Calculated properties

americium dioxide (space group Fm3̄m, cubic), (001) in-plane biaxial strain of +2.25% | HSE06 (remark: doubtful) | calculated band gap: 0.59 eV
pyrite-type platinum pernitride, (111) in-plane biaxial strain of -0.5% | PBEsol | electron effective mass m*: 0.71 mₑ
Si₃Nb₂C₂N₃ (space group R3m, rhombohedral), at a pressure of 16 GPa | r²SCAN | lattice parameter a: 2.786 Å | c lattice constant: 38.55 Å | crystal density: 6.462 g/cc | mean nearest-neighbour (NN) spacing: 1.975 Å | avg. NN distance at the Nb site (6 neighbors): 2.277 Å
cesium vanadium trichloride (space group P6₃/mmc, hexagonal) | LDA | magnetic moment: 0.48 μ_B/atom
Ga₄Al₃InAs₆P₂ (space group Cm, monoclinic) | PBEsol | formation energy: -0.35 eV per atom
Hg₃PbS₂Se₂ (space group Cmm2, orthorhombic) | HSE06 | calculated minimum direct band gap: 1.478 eV | median of the energy distribution of optical transitions: 4.370 eV
ZrSn₂S₂Se₄ (space group Cm, monoclinic) | PET-OMat-S+D3(BJ) (machine-learned potential) | G_VRH: 16.91 GPa | Young's modulus (Voigt–Reuss–Hill average): 43.26 GPa | Voigt-Reuss-Hill Poisson ratio ν_VRH: 0.279
CsKTeSe (space group P3m1, trigonal) | PET-OMat-S (machine-learned potential) | atomic volume: 46.0 Å^3/atom
niobium monosulfide (space group I4₁md, tetragonal) | LDA | formation energy: -1.23 eV per atom
TiCo₂NiSi₄ (space group Pm, monoclinic) | SevenNet-0 (machine-learned potential) | atomic volume: 12.9 Å^3/atom
GeH₃F₂NOS (space group P1̄, triclinic), at a pressure of 0.5 GPa | rVV10 | electron effective mass m*: 1.03 mₑ
MgTi₃Fe₄ (space group R3̄m, rhombohedral) | r²SCAN (remark: doubtful) | atomic volume: 14.2 Å^3/atom
CsNaBi2Ti4O12 (space group Amm2), -1.5% biaxial strain in the (001) plane | MACE-MPA-0 (machine-learned potential) | elastic strain energy: 3.758 meV per atom | average in-plane stress (tensile positive): -2.769 GPa
Mn₄Co₃Ni (space group Amm2, orthorhombic) | PET-OMat-S (machine-learned potential) | atomic volume: 10.6 Å^3/atom
GaBr2I (space group C2/m) | HSE06+D3(BJ) | calculated minimum direct band gap: 3.842 eV
hematophanite (Pb₄Fe₃O₈Cl), at a pressure of 3 GPa | r²SCAN | density of states within about 0.4 eV of the Fermi energy: 0.172 states/eV per atom | degree of spin polarisation around EF: -62.20 % | highest spin magnetic moment among all atomic sites: 4.087 μB [lab value: Pb4Fe3O8Cl (P4/mmm): ordered moment = 3.94 μB (for Fe, at 10 K, by neutron diffraction, on a powder)]
Pu₂Pd₂In (space group P4/mbm, tetragonal) | PBEsol (remark: not the ground state) | atomic volume: 21.6 Å^3/atom
Ag3TiF7 (space group Cm) | r²SCAN | calculated band gap: 1.66 eV
SrAsH (space group R3m, rhombohedral), (0001) in-plane biaxial strain of +1.5% | r2SCAN-L | electron effective mass m*: 0.40 mₑ
CrNi₂Al (space group P4/mmm, tetragonal) | r²SCAN | crystal density: 6.745 g/cc | mean nearest-neighbour (NN) spacing: 2.487 Å
n-butane (C₄H₁₀), (001) in-plane biaxial strain of -2.4% | rVV10 (remark: doubtful: two programs disagree under rVV10) | directionally averaged hole effective mass (harmonic mean): 3.068 mₑ
LaIrPd (space group Imma), +4.5% biaxial strain in the (001) plane, other dimensions held | r2SCAN+SOC | density of states within about 0.2 eV of the Fermi energy: 0.679 states/eV per atom
Hf2TiVO8 (space group Pmm2), -0.8% uniaxial strain along [010] | PBEsol | density of states within about 0.4 eV of the Fermi energy: 0.247 states/eV per atom | degree of spin polarisation around EF: 84.40 % | highest spin magnetic moment among all atomic sites: 0.928 μB | elastic strain energy: 0.649 meV per atom | axial stress under uniaxial loading (tensile positive): -1.945 GPa
C₂H₆N₁₀O₂ (space group P1̄, triclinic) | HSE06+D3 | calculated band gap: 4.71 eV